Simulation summary

ThFe3Al2 in P6/mmm
functional: r2SCAN
volumetric mass density: 7.64 g/cm^3
energy relative to the most stable decomposition products: 54 meV/atom
cohesive energy: 4.72 eV/atom
DOS at the Fermi level: 0.68 per eV per atom

Zr3AlO in Cmcm
functional: r2SCAN+rVV10
volumetric mass density: 6.14 g/cm^3
energy relative to the most stable decomposition products: 4 meV/atom
cohesive energy: 6.35 eV/atom
DOS at the Fermi level: 0.48 per eV per atom

Ge
functional: r2SCAN
volumetric mass density: 5.28 g/cm^3
energy relative to the most stable decomposition products: 1 meV/atom
cohesive energy: 3.88 eV/atom
experiment: density 5.32 g/cm³ (fcc, 293 K), cohesive energy 3.89 eV per atom (with the zero-point energy taken out)

Cu16Zn8Sn7WS32 in I-4
functional: r2SCAN
volumetric mass density: 4.72 g/cm^3
energy relative to the most stable decomposition products: 32 meV/atom
cohesive energy: 3.67 eV/atom

Ta2Mo2C3 in C2/m
functional: r2SCAN
volumetric mass density: 11.75 g/cm^3
energy relative to the most stable decomposition products: 44 meV/atom
cohesive energy: 7.53 eV/atom
DOS at the Fermi level: 0.39 per eV per atom

Cu2WO4 in P-1
functional: r2SCAN
volumetric mass density: 7.10 g/cm^3
energy relative to the most stable decomposition products: 54 meV/atom
cohesive energy: 5.36 eV/atom

ErCrF6 in P312
functional: r2SCAN+U
volumetric mass density: 5.14 g/cm^3
energy relative to the most stable decomposition products: 54 meV/atom

LaMgGa in P-62m
functional: r2SCAN
volumetric mass density: 5.03 g/cm^3
energy relative to the most stable decomposition products: -45 meV/atom
cohesive energy: 3.38 eV/atom
DOS at the Fermi level: 0.15 per eV per atom

half-Heusler LiGaSn in F-43m
functional: r2SCAN+rVV10
volumetric mass density: 5.19 g/cm^3
energy relative to the most stable decomposition products: -54 meV/atom
cohesive energy: 3.02 eV/atom
DOS at the Fermi level: 0.03 per eV per atom

KRh4Ge6 in I-42m
functional: r2SCAN
volumetric mass density: 7.51 g/cm^3
energy relative to the most stable decomposition products: 87 meV/atom
cohesive energy: 4.54 eV/atom
DOS at the Fermi level: 0.21 per eV per atom

GdSb2O4I in P2_1/c
functional: r2SCAN
volumetric mass density: 6.44 g/cm^3
energy relative to the most stable decomposition products: -20 meV/atom
cohesive energy: 4.77 eV/atom

SmSb3Se6 in P2_1/m
functional: r2SCAN+rVV10
volumetric mass density: 5.85 g/cm^3
energy relative to the most stable decomposition products: 8 meV/atom

MnGe2Se4 in R-3m
functional: r2SCAN+U+rVV10
volumetric mass density: 5.61 g/cm^3
energy relative to the most stable decomposition products: 59 meV/atom
DOS at the Fermi level: 0.23 per eV per atom

Ni2Te in P-3m1
functional: LDA
volumetric mass density: 8.41 g/cm^3
energy relative to the most stable decomposition products: 12 meV/atom
DOS at the Fermi level: 0.61 per eV per atom

Ca2BN2F in Pnma
functional: r2SCAN
volumetric mass density: 2.76 g/cm^3
energy relative to the most stable decomposition products: -20 meV/atom
cohesive energy: 5.57 eV/atom
experiment: density 2.745 g/cm³ (orthorhombic, from X-ray cell)

CoNi2 in Immm
functional: r2SCAN
volumetric mass density: 9.24 g/cm^3
energy relative to the most stable decomposition products: 6 meV/atom
cohesive energy: 4.69 eV/atom
DOS at the Fermi level: 0.75 per eV per atom

Zn2TeO5 in C2/c
functional: r2SCAN
volumetric mass density: 6.29 g/cm^3
energy relative to the most stable decomposition products: 20 meV/atom
cohesive energy: 3.80 eV/atom

Hf4InN in P2/m
functional: r2SCAN
volumetric mass density: 12.45 g/cm^3
energy relative to the most stable decomposition products: 70 meV/atom
cohesive energy: 6.18 eV/atom
DOS at the Fermi level: 0.42 per eV per atom

clinobarylite (BaBe2Si2O7)
functional: r2SCAN
volumetric mass density: 4.01 g/cm^3
energy relative to the most stable decomposition products: -40 meV/atom
cohesive energy: 6.37 eV/atom
experiment: BaBe2Si2O7 (barylite): density 4 g/cm³

Rb3ScV2O8 in P-3m1
functional: r2SCAN
volumetric mass density: 3.83 g/cm^3
energy relative to the most stable decomposition products: -26 meV/atom
cohesive energy: 5.51 eV/atom

Na2TiTeO6 in R3
functional: r2SCAN
volumetric mass density: 4.26 g/cm^3
energy relative to the most stable decomposition products: -41 meV/atom
cohesive energy: 4.74 eV/atom

Li2CdSnSe4 in Pna21
functional: r2SCAN+rVV10
volumetric mass density: 4.48 g/cm^3
energy relative to the most stable decomposition products: -19 meV/atom
cohesive energy: 3.27 eV/atom
experiment: Li2CdSnSe4 (orthorhombic): density 4.511 g/cm³ (calculated from X-ray cell)

Mg3In2Ge3 in Pnma
functional: r2SCAN
volumetric mass density: 4.76 g/cm^3
energy relative to the most stable decomposition products: 139 meV/atom
cohesive energy: 2.75 eV/atom
DOS at the Fermi level: 0.21 per eV per atom

K2ZnTe2 in Ibam
functional: r2SCAN+rVV10
volumetric mass density: 3.81 g/cm^3
energy relative to the most stable decomposition products: -51 meV/atom
cohesive energy: 2.74 eV/atom

NbB3 in C2/c
functional: PBEsol
volumetric mass density: 6.10 g/cm^3
energy relative to the most stable decomposition products: 66 meV/atom
DOS at the Fermi level: 0.22 per eV per atom

YRh4Ga3 in P4/mmm
functional: r2SCAN
volumetric mass density: 9.80 g/cm^3
energy relative to the most stable decomposition products: 90 meV/atom
cohesive energy: 5.03 eV/atom
DOS at the Fermi level: 0.30 per eV per atom

La4YTe7 in C2/m
functional: r2SCAN+rVV10
volumetric mass density: 6.00 g/cm^3
cohesive energy: 5.05 eV/atom
DOS at the Fermi level: 0.171 per eV per atom

Ba2TaN3 in C2/c
functional: r2SCAN
volumetric mass density: 6.79 g/cm^3
energy relative to the most stable decomposition products: -256 meV/atom
cohesive energy: 5.70 eV/atom

wurtzite CdO in P6_3mc
functional: r2SCAN
volumetric mass density: 6.56 g/cm^3
cohesive energy: 3.13 eV/atom
experiment: CdO (Fm-3m): cohesive energy 148 kcal/mol, or 3.21 eV per atom; CdO (cubic, Fm-3m): density 8150 kg/m³, or 8.15 g/cm³ (298 K)

Mn3N in P6_322
functional: r2SCAN
volumetric mass density: 6.29 g/cm^3
energy relative to the most stable decomposition products: 45 meV/atom
cohesive energy: 3.95 eV/atom
DOS at the Fermi level: 0.46 per eV per atom

PbZr8Ge7O32 in I-4, no spin
functional: HSE06
volumetric mass density: 6.38 g/cm^3

Cu3VSe4 in P-43m
functional: r2SCAN
volumetric mass density: 5.33 g/cm^3
energy relative to the most stable decomposition products: -124 meV/atom
cohesive energy: 3.89 eV/atom